DFT results

With PBEsol, we obtain for ordered Cs₀.₅Rb₀.₅AsF₄ [#5] a cell volume per atom of 20.1 Å3/atom.
With PET-MAD-S 1.6 (machine-learned potential), we obtain for ordered ZnS₀.₇₅Se₀.₂₅ [#139] a cell volume per atom of 16.8 Å3/atom.
Calculations on ordered In₀.₈Al₀.₂As₀.₈Sb₀.₂ [#160] with HSE06 yield a cell volume per atom of 28.6 Å3/atom.
With r2SCAN, we obtain for NaTl2NbSe4 [I-42m] a cell volume per atom of 29.7 Å3/atom.
In the lab, unstrained Bi2GeO5 (Cmc21) shows a volume of 14.46 Å³/atom (diffraction). With PET-OMAD-S (machine-learned potential), we obtain for Bi₂GeO₅ [#36] (biaxial ε_∥ = +0.75%, (100) plane) a cell volume per atom of 14.5 Å3/atom.
In the lab, MgSiO3 (Pbca) shows a volume of 10.40 Å³/atom (diffraction). With PET-MAD-S 1.6 (machine-learned potential), we obtain for high-pressure clinoenstatite (MgSiO3) [C2/c] a cell volume per atom of 10.1 Å3/atom.
With SCAN, we obtain for RuPdSi [F-43m] a cell volume per atom of 14.6 Å3/atom.
As measured, PtGe (Pnma) has a volume of 16.08 Å³/atom (diffraction). Calculations on platinum monogermanide [#198] with SevenNet-0 (machine-learned potential) yield a cell volume per atom of 16.7 Å3/atom.